Calculations on Rb substituting for Cs in CsHSO4 (space group P21/c) (1 in 4) with r2SCAN yield a lattice constant a of 8.093 Å, a lattice constant b of 5.744 Å, a lattice constant c of 10.93 Å, a mean distance from the doped site to its 12 nearest neighbours of 3.238 Å and a change in volume per atom of -2.700 %.

With PBEsol, we obtain for a nanosheet of TiCrO2Cl2 a lattice constant a of 3.216 Å, a lattice constant b of 3.844 Å, a mean distance to the nearest neighbour of 2.102 Å, a height between the outermost atoms of 5.191 Å and a mean distance from Ti to its 4 nearest neighbours of 2.020 Å.

Calculations on LiAuI4 (space group P21/c) with PBE+D3(BJ) yield a lattice constant a of 7.056 Å, a lattice constant b of 4.263 Å and a lattice constant c of 14.29 Å. Experimentally, it has a = 7.1, b = 4.339 Å (diffraction, on the paper's own axes).

Calculations on orthorhombic tridymite (SiO2) (space group C2221) with PBEsol yield a lattice constant a of 4.982 Å, a lattice constant b of 8.842 Å, a lattice constant c of 8.311 Å, a density of 2.180 g/cm³, a mean distance to the nearest neighbour of 1.615 Å and a shortest distance between two atoms of 1.610 Å. In experiments on it, a = 5.034, b = 8.755, c = 8.212 Å (diffraction, on the paper's own axes) and the density is 2.26 g/cm³ (α-tridymite).

With PBE, we obtain for Ba2LaNbO6 (space group C2/m) a lattice constant a of 10.61 Å, a lattice constant b of 6.138 Å, a lattice constant c of 6.205 Å, a density of 6.054 g/cm³, a mean distance to the nearest neighbour of 2.199 Å and a β of the conventional cell of 125.1 °.

Calculations on Zr substituting for Ti in Hf3TiN4 (space group Pm-3m) (1 in 4) with PBEsol yield a lattice constant a of 4.452 Å, a mean distance from the doped site to its 6 nearest neighbours of 2.280 Å and a change in volume per atom of 1.135 %.

Calculations on Cd2Zn2S3Se (space group P3m1) with PBEsol yield a lattice constant a of 3.983 Å and a lattice constant c of 26.38 Å.

With PBE, we obtain for GaAl2N3 (space group R3) a lattice constant a of 5.467 Å, a lattice constant c of 15.31 Å, a density of 4.167 g/cm³, a mean distance to the nearest neighbour of 1.912 Å and a mean distance from Ga to its 4 nearest neighbours of 1.962 Å.

Calculations on niobium diphosphide (space group C2/m) with PBEsol yield a lattice constant a of 8.819 Å, a lattice constant b of 3.242 Å and a lattice constant c of 7.488 Å.

Calculations on ordered Ge0.5Si0.5O2 (space group Pmn21) with PBEsol yield a lattice constant a of 2.781 Å, a lattice constant b of 8.651 Å, a lattice constant c of 4.302 Å, a density of 5.285 g/cm³, a mean distance to the nearest neighbour of 1.813 Å and a shortest distance between two atoms of 1.790 Å.

With rVV10, we obtain for ScGe2GaTe5 (space group P3m1) a lattice constant a of 4.176 Å, a lattice constant c of 17.57 Å, a density of 5.617 g/cm³, a mean distance to the nearest neighbour of 2.869 Å and a mean distance from Ga to its 3 nearest neighbours of 2.747 Å.

With PBE, we obtain for W2FeB2 (space group Immm) a lattice constant a of 3.170 Å, a lattice constant b of 4.589 Å, a lattice constant c of 7.139 Å, a density of 14.24 g/cm³, a mean distance to the nearest neighbour of 2.104 Å and a shortest distance between two atoms of 1.874 Å.

With PBE+D3(BJ), we obtain for a P-for-S substitution in Pt3SSe5 (space group P3m1) (1 in 4) a lattice constant a of 3.739 Å, a lattice constant c of 14.31 Å, a mean distance from the doped site to its 3 nearest neighbours of 2.436 Å and a change in volume per atom of -0.330 %.

With PBE+D3(BJ), we obtain for ordered AlTe0.25Se0.25S0.5 (space group P3m1) a lattice constant a of 3.725 Å and a lattice constant c of 16.19 Å.

Calculations on HfZr5N6 (space group C2/m) with PBEsol yield a lattice constant a of 16.70 Å, a lattice constant b of 3.213 Å and a lattice constant c of 5.563 Å.

With PBE, we obtain for a Ge-for-P substitution (site 1 of 4) in ordered In0.8Ga0.2P0.8As0.2 (space group Cm) (1 in 12) a lattice constant a of 7.260 Å, a lattice constant b of 4.196 Å, a lattice constant c of 17.34 Å, a mean distance from the doped site to its 4 nearest neighbours of 2.608 Å and a change in volume per atom of 0.708 %.

With r2SCAN, we obtain for ordered Mg0.25Cd0.25Hg0.5Se (space group Pmm2) a lattice constant a of 4.340 Å, a lattice constant b of 8.669 Å and a lattice constant c of 6.073 Å.

Calculations on a Si-for-Al substitution in aluminum phosphate (space group I-4) (under -1.5% of biaxial strain in the (001) plane, 12.5% Si) with PBEsol yield a lattice constant a of 4.961 Å, a lattice constant c of 7.429 Å, a mean distance from the doped site to its 4 nearest neighbours of 1.640 Å and a change in volume per atom of -0.377 %.

With PBE, we obtain for a F-for-O substitution (4-fold site) in ordered ZnSn0.5Ge0.5O3 (space group R3) (1 in 24) a lattice constant a of 5.261 Å, a lattice constant c of 13.89 Å, a mean distance from the doped site to its 4 nearest neighbours of 2.267 Å and a change in volume per atom of 2.179 %.

Calculations on antiperovskite Ti3AlN with PBE yield a lattice constant a of 4.128 Å, a density of 4.359 g/cm³, a mean distance to the nearest neighbour of 2.235 Å and a mean distance from Al to its 12 nearest neighbours of 2.919 Å. In the lab, it shows a = 4.112 Å (powder).

Calculations on MgZn5O6 (space group R3) with r2SCAN yield a lattice constant a of 5.620 Å and a lattice constant c of 15.62 Å.

Calculations on a Fe-for-Al substitution in Ta3AlC2 MAX phase (25% Fe) with PBE yield a lattice constant a of 3.108 Å, a lattice constant c of 19.01 Å, a mean distance from the doped site to its 12 nearest neighbours of 2.883 Å and a change in volume per atom of -1.074 %.

With PBE+D3(BJ), we obtain for a substitutional Br atom in selenium (space group P3121) (1 in 27) a lattice constant a of 4.045 Å, a lattice constant c of 5.208 Å, a mean distance from the doped site to its 2 nearest neighbours of 2.694 Å and a change in volume per atom of 0.499 %.

Calculations on TlGaSSe (space group P-6m2) with rVV10 yield a lattice constant a of 3.932 Å and a lattice constant c of 16.23 Å.